Computed values

At the DFT (r2SCAN) level, orthorhombic BaSiN$_2$ (Cmce) shows a shear modulus μ of 41 GPa and a modulus of elasticity in tension of 108 GPa.
At the DFT (r2SCAN) level, rhombohedral PtAg$_6$ (R$\bar{3}$m) shows a formation energy from the elements of 0.0 eV atom⁻¹.
According to DFT (r2SCAN), a (20$\bar{1}$)-oriented monoclinic Pd$_{16}$B$_3$ surface (C2/c) has a surface energy σ of 1.7 J m⁻².
At the DFT (r2SCAN) level, monoclinic ScO$_2$ (C2/m) shows a formation energy from the elements of -3.1 eV atom⁻¹.
At the the study of doping limits (r²SCAN, against HSE06's band edges) level, tetragonal BeCdGe$_2$P$_4$ (I$\bar{4}$2m) shows a lowest Fermi level attainable by p-type doping, referenced to the VBM of 0.28 eV and an n-type doping limit below the conduction band minimum of -0.46 eV.
At the an optimally tuned hybrid (PBE-based) level, Si19Te8 (R3c) shows a tuned short-range Fock exchange fraction α of 25.7 % and a WF spread Ω for the orbital used to tune the hybrid of 2.75 Å².
According to r²SCAN+D4, Bi4SiSe7 (P-3m1) has a mass density of 7.03 g/cm^3 and an energy relative to competing phases of 113 meV per atom.
At the DFT (r2SCAN) level, orthorhombic TiGe$_2$ (Cmcm) shows a magnetization M of 0.0 Bohr magnetons per atom.
According to DFT (r2SCAN), a (010)-oriented monoclinic NiFeS$_4$ surface (P2$_1$/c) has a surface energy σ of 0.8 J m⁻².
According to DFT (r2SCAN), hexagonal Hf$_5$Al$_3$N (P6$_3$/mcm) has an elongation ratio of the Wulff shape of 1.01, a Wulff shape flatness of 1, a percentage of total facet area from the dominant form in the equilibrium morphology of 39 %, a mean surface energy of the equilibrium morphology of 1.985 J m⁻², a formation energy at a particle size of 5 nm of -0.472 eV atom⁻¹ and a degree of sphericity of the equilibrium crystal habit of 0.96.
At the hybrid DFT (HSE06) level, orthorhombic Sm$_3$GaO$_6$ (Cmc2$_1$) shows a mean atomic volume of 14 Å^3/atom. In the lab, it shows a volume of 14.28 Å³/atom (diffraction).
At the RPBE level, a (0001)-oriented hexagonal DyEr$_3$ surface (P6$_3$/mmc) shows a non-dissociative H$_2$ adsorption energy with the RPBE functional of -0.09 eV.
According to r²SCAN+U+rVV10, monoclinic Nb$_3$MoO$_8$ (Cm) has a formation energy from the elements of -2.6 eV atom⁻¹.
At the hybrid DFT (HSE06) level, tetragonal Sr$_{24}$Hf$_3$MoO$_{32}$ (P4/mmm) shows a theoretical electronic band gap of 2.1 eV.
At the DFT (r2SCAN) level, a neutral Mn monovacancy in orthorhombic MnCo$_2$Ga$_4$ (Immm) (Mn-rich growth conditions) shows a ΔE$_f$ of 0.3 eV.
At the DFT (r2SCAN) level, Rh2O3 (R-3c) shows a compression modulus of 251 GPa.